Simulation summary

At the r2SCAN level, wurtzite cadmium selenide (-1% equibiaxial strain in (101̄0)) shows a volume per atom of 29 Å³/atom. Experiment gives unstrained CdSe (P63mc) a volume of 28.05 Å³/atom (diffraction). At the vdW-DF-cx level, ScSF in P4/nmm shows a volume per atom of 14 Å³/atom. According to CHGNet 0.3.0 (machine-learned potential), B1 zirconium monocarbide (uniaxial [111] strain of +1%) has a volume per atom of 13 Å³/atom. Experimentally, unstrained ZrC (Fm-3m) has a volume of 12.98 Å³/atom (298 K, diffraction). According to r2SCAN, ordered LiZnAs₀.₅P₀.₅ in Cm (uniaxial [100] strain of +2.4%) has a volume per atom of 16 Å³/atom.